[Boltzmann equation in r2SCAN] zinc-blende magnesium sulfide: r2SCAN BTE coherent share of κ_lat at 300 K = 0.45 %, ratio of maximum to minimum directional lattice thermal conductivity at 300 K from the Boltzmann transport equation with the r2SCAN functional = 1.00, minimum over directions of the lattice thermal conductivity κl at 300 K from r2SCAN Boltzmann transport = 43.27 W/mK, mean phonon Γ/ω at 300 K (r2SCAN BTE) = 0.63 %, average lattice thermal conductivity at 300 K from the Boltzmann transport equation with r2SCAN = 43.27 W/mK, mean phonon thermal conductivity κph at 300 K and 20 nm grain size calculated with the r2SCAN functional = 10.19 W/mK
[Boltzmann equation in r2SCAN] zinc-blende beryllium sulfide: r2SCAN BTE coherent share of κ_lat at 300 K = 0.50 %, ratio of maximum to minimum directional lattice thermal conductivity at 300 K from the Boltzmann transport equation with the r2SCAN functional = 1.00, minimum over directions of the lattice thermal conductivity κl at 300 K from r2SCAN Boltzmann transport = 150.06 W/mK, mean phonon Γ/ω at 300 K (r2SCAN BTE) = 0.31 %, average lattice thermal conductivity at 300 K from the Boltzmann transport equation with r2SCAN = 150.06 W/mK, mean phonon thermal conductivity κph at 300 K and 20 nm grain size calculated with the r2SCAN functional = 21.4 W/mK
[Boltzmann equation in r2SCAN] tetragonal barium trisulfide (BaS3) (space group #113): r2SCAN BTE coherent share of κ_lat at 300 K = 4.82 %, r2SCAN anisotropy ratio (max/min) of the lattice thermal conductivity κL at 300 K = 1.09, lattice thermal conductivity along the least conductive direction at 300 K (r2SCAN) = 1.68 W/mK, r2SCAN average phonon linewidth-to-frequency ratio at 300 K = 3.6 %, average lattice thermal conductivity at 300 K from the Boltzmann transport equation with r2SCAN = 1.78 W/mK
[Boltzmann equation in r2SCAN+rVV10] rhombohedral PaOI2 (space group #160): r2SCAN BTE coherent share of κ_lat at 300 K = 0.43 %, mean phonon Γ/ω at 300 K (r2SCAN BTE) = 0.79 %
[Boltzmann equation in r2SCAN] rhombohedral ordered In0.5Ga0.5O (space group #166): r2SCAN BTE coherent share of κ_lat at 300 K = 0.84 %, mean phonon Γ/ω at 300 K (r2SCAN BTE) = 1.75 %
[Boltzmann equation in r2SCAN+rVV10] monoclinic ordered SrSe0.25S0.75 (space group #12): r2SCAN BTE coherent share of κ_lat at 300 K = 2.00 %, ratio of maximum to minimum directional lattice thermal conductivity at 300 K from the Boltzmann transport equation with the r2SCAN functional = 1.20, minimum over directions of the lattice thermal conductivity κl at 300 K from r2SCAN Boltzmann transport = 6.73 W/mK, mean phonon Γ/ω at 300 K (r2SCAN BTE) = 1.00 %, average lattice thermal conductivity at 300 K from the Boltzmann transport equation with r2SCAN = 7.46 W/mK
[Boltzmann equation in r2SCAN+rVV10] rhombohedral GdSbTe3 (space group #160): r2SCAN BTE coherent share of κ_lat at 300 K = 3.00 %, mean phonon Γ/ω at 300 K (r2SCAN BTE) = 1.60 %
[Boltzmann equation in r2SCAN] hexagonal Al2CaP2 (space group #194): r2SCAN BTE coherent share of κ_lat at 300 K = 1.38 %, ratio of maximum to minimum directional lattice thermal conductivity at 300 K from the Boltzmann transport equation with the r2SCAN functional = 1.55, minimum over directions of the lattice thermal conductivity κl at 300 K from r2SCAN Boltzmann transport = 11.94 W/mK, mean phonon Γ/ω at 300 K (r2SCAN BTE) = 0.65 %, average lattice thermal conductivity at 300 K from the Boltzmann transport equation with r2SCAN = 16.30 W/mK, mean phonon thermal conductivity κph at 300 K and 20 nm grain size calculated with the r2SCAN functional = 5.83 W/mK
[Boltzmann equation in r2SCAN+rVV10] tetragonal ordered Mg0.5Cd0.5S (space group #115): r2SCAN BTE coherent share of κ_lat at 300 K = 0.71 %, ratio of maximum to minimum directional lattice thermal conductivity at 300 K from the Boltzmann transport equation with the r2SCAN functional = 1.38, minimum over directions of the lattice thermal conductivity κl at 300 K from r2SCAN Boltzmann transport = 8.99 W/mK, mean phonon Γ/ω at 300 K (r2SCAN BTE) = 1.42 %, average κ_lat (r2SCAN+vdW, 300 K) = 11.3 W/mK
[Boltzmann equation in r2SCAN] Na3BP2 (space group P21/c): r2SCAN BTE coherent share of κ_lat at 300 K = 36.23 %, ratio of maximum to minimum directional lattice thermal conductivity at 300 K from the Boltzmann transport equation with the r2SCAN functional = 1.37, minimum over directions of the lattice thermal conductivity κl at 300 K from r2SCAN Boltzmann transport = 0.87 W/mK, mean phonon Γ/ω at 300 K (r2SCAN BTE) = 5.56 %, average lattice thermal conductivity at 300 K from the Boltzmann transport equation with r2SCAN = 1.00 W/mK
[Boltzmann equation in r2SCAN+rVV10] Ba2CdAs2 (space group Cmc21): r2SCAN BTE coherent share of κ_lat at 300 K = 6.00 %, ratio of maximum to minimum directional lattice thermal conductivity at 300 K from the Boltzmann transport equation with the r2SCAN functional = 2.06, minimum over directions of the lattice thermal conductivity κl at 300 K from r2SCAN Boltzmann transport = 1.03 W/mK, mean phonon Γ/ω at 300 K (r2SCAN BTE) = 2.30 %, average κ_lat (r2SCAN+vdW, 300 K) = 1.55 W/mK
[Boltzmann equation in r2SCAN] rhombohedral lutetium carbodiimide (Lu2(CN2)3) (space group #167): r2SCAN BTE coherent share of κ_lat at 300 K = 8.90 %, r2SCAN anisotropy ratio (max/min) of the lattice thermal conductivity κL at 300 K = 1.68, lattice thermal conductivity along the least conductive direction at 300 K (r2SCAN) = 2.82 W/mK, r2SCAN average phonon linewidth-to-frequency ratio at 300 K = 2.7 %, average lattice thermal conductivity at 300 K from the Boltzmann transport equation with r2SCAN = 3.46 W/mK
[Boltzmann equation in r2SCAN] orthorhombic Ta2CaN4 (space group #40): r2SCAN BTE coherent share of κ_lat at 300 K = 3.36 %, ratio of maximum to minimum directional lattice thermal conductivity at 300 K from the Boltzmann transport equation with the r2SCAN functional = 2.40, minimum over directions of the lattice thermal conductivity κl at 300 K from r2SCAN Boltzmann transport = 6.95 W/mK, mean phonon Γ/ω at 300 K (r2SCAN BTE) = 1.65 %, average lattice thermal conductivity at 300 K from the Boltzmann transport equation with r2SCAN = 10.19 W/mK, mean phonon thermal conductivity κph at 300 K and 20 nm grain size calculated with the r2SCAN functional = 4.31 W/mK
[Boltzmann equation in r2SCAN] monoclinic aluminum niobate: r2SCAN BTE coherent share of κ_lat at 300 K = 2.35 %, ratio of maximum to minimum directional lattice thermal conductivity at 300 K from the Boltzmann transport equation with the r2SCAN functional = 1.44, minimum over directions of the lattice thermal conductivity κl at 300 K from r2SCAN Boltzmann transport = 14.72 W/mK, mean phonon Γ/ω at 300 K (r2SCAN BTE) = 1.32 %, orientationally averaged κ_lat at 300 K from r2SCAN = 17.1 W/mK; vs experiment: thermal conductivity = 2 W/(m K) (polycrystal, 90.6% dense, 298 K, laser flash with DSC heat capacity)
[Boltzmann equation in r2SCAN+rVV10] monoclinic ordered CdSnSb1.5As0.5 (space group #5): r2SCAN BTE coherent share of κ_lat at 300 K = 1.71 %, mean phonon Γ/ω (r2SCAN+vdW, 300 K) = 2.0 %
[Boltzmann equation in r2SCAN] rhombohedral FeMn3S6 (space group #148): r2SCAN BTE coherent share of κ_lat at 300 K = 17.00 %, r2SCAN average phonon linewidth-to-frequency ratio at 300 K = 5.2 %
[Boltzmann equation in r2SCAN+rVV10] orthorhombic Zn5Rb2As4 (space group #63): r2SCAN BTE coherent share of κ_lat at 300 K = 16.41 %, ratio of maximum to minimum directional lattice thermal conductivity at 300 K from the Boltzmann transport equation with the r2SCAN functional = 1.42, minimum over directions of the lattice thermal conductivity κl at 300 K from r2SCAN Boltzmann transport = 1.33 W/mK, mean phonon Γ/ω at 300 K (r2SCAN BTE) = 4.18 %, average lattice thermal conductivity at 300 K from the Boltzmann transport equation with r2SCAN = 1.69 W/mK
[Boltzmann equation in r2SCAN+rVV10] monoclinic hexaindium heptasulfide (In6S7) (space group #11): r2SCAN BTE coherent share of κ_lat at 300 K = 32.19 %, r2SCAN+rVV10 anisotropy ratio (max/min) of the lattice thermal conductivity at 300 K = 2.33, κ_lat along the lowest-conductivity axis (T = 300 K, r2SCAN+rVV10) = 0.55 W/mK, mean phonon Γ/ω (r2SCAN+vdW, 300 K) = 4.6 %, average lattice thermal conductivity at 300 K from the Boltzmann transport equation with r2SCAN = 0.85 W/mK
[Boltzmann equation in r2SCAN] tetragonal strontium magnesium tungstate (Sr2MgWO6) (space group #87): r2SCAN BTE coherent share of κ_lat at 300 K = 15.61 %, ratio of maximum to minimum directional lattice thermal conductivity at 300 K from the Boltzmann transport equation with the r2SCAN functional = 1.22, lattice thermal conductivity along the least conductive direction at 300 K (r2SCAN) = 2.54 W/mK, mean phonon Γ/ω at 300 K (r2SCAN BTE) = 3.62 %, average lattice thermal conductivity at 300 K from the Boltzmann transport equation with r2SCAN = 2.73 W/mK
[Boltzmann equation in r2SCAN+rVV10] Mg2ZnSe2S (space group Cmc21): r2SCAN BTE coherent share of κ_lat at 300 K = 1.41 %, ratio of maximum to minimum directional lattice thermal conductivity at 300 K from the Boltzmann transport equation with the r2SCAN functional = 1.13, minimum over directions of the lattice thermal conductivity κl at 300 K from r2SCAN Boltzmann transport = 9.38 W/mK, mean phonon Γ/ω at 300 K (r2SCAN BTE) = 1.16 %, average lattice thermal conductivity at 300 K from the Boltzmann transport equation with r2SCAN = 10.06 W/mK
[Boltzmann equation in r2SCAN+rVV10] BeCdPb2As4 (space group I-42m): r2SCAN BTE coherent share of κ_lat at 300 K = 0.69 %, mean phonon Γ/ω at 300 K (r2SCAN BTE) = 0.85 %
[Boltzmann equation in r2SCAN+rVV10] CuIn2AsSe2 (space group I-4m2): r2SCAN BTE coherent share of κ_lat at 300 K = 1.45 %, mean phonon Γ/ω at 300 K (r2SCAN BTE) = 2.73 %
[Boltzmann equation in r2SCAN+D4] GeS (space group Cmcm): r2SCAN BTE coherent share of κ_lat at 300 K = 0.78 %, average κ_lat (r2SCAN+vdW, 300 K) = 8.5 W/mK, mean phonon Γ/ω at 300 K (r2SCAN BTE) = 1.85 %, minimum over directions of the lattice thermal conductivity κl at 300 K from r2SCAN Boltzmann transport = 1.11 W/mK, ratio of maximum to minimum directional lattice thermal conductivity at 300 K from the Boltzmann transport equation with the r2SCAN functional = 13.13; vs experiment: GeS (Pnma): thermal conductivity = 2 W/(m K) (single crystal, 298 K, approximate)
[Boltzmann equation in r2SCAN+rVV10] olivine-type Mg2GeSe4: r2SCAN BTE coherent share of κ_lat at 300 K = 7.47 %, ratio of maximum to minimum directional lattice thermal conductivity at 300 K from the Boltzmann transport equation with the r2SCAN functional = 1.87, minimum over directions of the lattice thermal conductivity κl at 300 K from r2SCAN Boltzmann transport = 2.21 W/mK, mean phonon Γ/ω at 300 K (r2SCAN BTE) = 2.18 %, average lattice thermal conductivity at 300 K from the Boltzmann transport equation with r2SCAN = 3.16 W/mK